Calculated properties

[PBEsol] trigonal CaZnIn (P31m, no. 157), neutral indium on the zinc site (InZn), 27-atom simulation cell: density of states within about 0.4 eV of the Fermi level = 0.556 states/eV per atom
[HSE06+BSE] rhombohedral nickel dioxide (R-3m, no. 166), 2D slab, thickness 1 layer: binding energy of the lowest direct exciton = 1.239 eV, energy of the lowest bright exciton = 2.541 eV
[PET-MAD-S 1.6 (machine-learned potential)] Y8Zn2In (C2/m), (110) surface, 14.4 Å film: surface energy = 1.13 J/m²
[LDA] GeP, Si substituting for P in a sheet, 1 in 18: ionization energy = 5.45 eV
[PBEsol] cubic TaMn2Ge (Fm-3m, no. 225): density of states within about 0.2 eV of the Fermi level = 0.849 states/eV per atom, mean Fermi velocity = 2.118 10⁵ m/s, spin polarisation near the Fermi level = -63.73 %, largest spin moment on one atom = 0.541 μB
[TPSS] orthorhombic IrPTe (Pmn21, no. 31): hole mass (harmonic mean over directions) = 0.265 m_e
[HISS] hexagonal Sc2ZnAl3(10-10) surface (P63/mmc, no. 194), 13.8-Å-thick slab: theoretical band gap = 0.00 eV
[PBEsol] tetragonal Pt2Ni2GeSi (P4mm, no. 99), neutral nickel on the platinum site (NiPt) (next to 1 Ge, 4 Ni, 4 Pt and 4 Si), 24-atom simulation cell: density of states within about 0.4 eV of the Fermi level = 0.234 states/eV per atom
[mBEEF] Ta4WC5, (100) film, about 14 Å thick ({211} on the underlying cubic axes), with Nb for the outermost Ta: work function = 4.02 eV
[PBEsol] Ti5MoCo4 (P4/mmm), Zr substituting for Ti (site 2 of 3), 1 in 20: density of states within about 0.4 eV of the Fermi level = 1.061 states/eV per atom
[r²SCAN] BaB6 (Pm-3m): volume = 11.1 Å³ per atom; vs measured: volume 11.11 Å³/atom (diffraction)
[SOGGA] orthorhombic Pd2Ni(010) surface (Immm, no. 71), 9.2-Å-thick slab: magnetic moment = 0.50 μB per atom
[PBEsol] monoclinic Rb3NbSeSTe2 (Cm, no. 8): static dielectric constant = 8.2
[HSE06] tetragonal IrAu8(110) surface (I4/mmm, no. 139), 6.1-Å-thick slab: density of states within about 0.2 eV of the Fermi level = 0.373 states/eV per atom
[r2SCAN+rVV10] tetragonal FeIr2Rh(100) surface (I4/mmm, no. 139), 5.7-Å-thick slab: theoretical band gap = 0.00 eV
[PET-OMat-S (machine-learned potential)] orthorhombic Mn3P(001) surface (Cmcm, no. 63), 8.6-Å-thick slab (remark: not the ground state): surface energy = 2.18 J/m²
[r²SCAN] monoclinic SnGe6Si9 (Pm, no. 6), neutral interstitial lithium atom (Li_i), 32-atom simulation cell: theoretical gap between filled and empty levels = 0.000 eV
[v2-sregTM] rhombohedral Sr4CaAl9 (R-3m, no. 166), substitutional gallium impurity at the aluminum site (GaAl) (site 1 of 3), dopant: Ga, 11.1%: density of states within about 0.4 eV of the Fermi level = 0.453 states/eV per atom
[HSE06] hexagonal BaNi2Al9 (P6/mmm, no. 191), substitutional zinc impurity at the aluminum site (ZnAl) (2-fold site), sublattice concentration 1/18: density of states within about 0.4 eV of the Fermi level = 0.256 states/eV per atom
[r²SCAN] VNi3 (P63/mmc), (10-10) surface, 8.5 Å film: work function = 4.82 eV
[HSE06] tetragonal MgZn2WN4(100) surface (I-42m, no. 121), 9.4-Å-thick slab: electron affinity = 5.12 eV
[HSE06] post-perovskite calcium iridate, substitutional iron impurity at the iridium site (FeIr), sublattice concentration 1/6: spin polarisation near the Fermi level = 32.56 %, net spin moment of the cell = 3 μB, largest spin moment on one atom = 4.097 μB
[PBEsol] cubic TiNbWAl(110) surface (F-43m, no. 216), 4.5-Å-thick slab: work function = 4.28 eV
[r²SCAN] tetragonal PtCu3(100) surface (I4/mmm, no. 139), 7.4-Å-thick slab: density of states within about 0.2 eV of the Fermi level = 0.350 states/eV per atom